Simulation summary

Co3Sn2S2 (R-3m), spins ferromagnetic by PBE -> density of states within about 0.4 eV of the Fermi energy 0.493 states/eV per atom, spin polarization near the Fermi level 27.78 %, maximum local spin moment 0.328 μ_B [experiment: Co3Sn2S2 (rhombohedral shandite-type kagome, R-3m): ordered moment 0.269 μB (for Co, 2 K, neutron powder diffraction)]
hexagonal CuSe, started as P63/mmc by PBE+D4 -> density of states within about 0.4 eV of the Fermi energy 0.363 states/eV per atom
PbRuO4 (P-421m), -3% biaxial strain in the (100) plane, other dimensions held by PBEsol (remark: doubtful: the average over energy may be far from the value at the Fermi level itself, and can even change the other way) -> density of states within about 0.4 eV of the Fermi energy 0.430 states/eV per atom
hexagonal ordered Ta$_{0.5}$Nb$_{0.5}$N (No. 189) by r2SCAN -> density of states within about 0.4 eV of the Fermi energy 0.065 states/eV per atom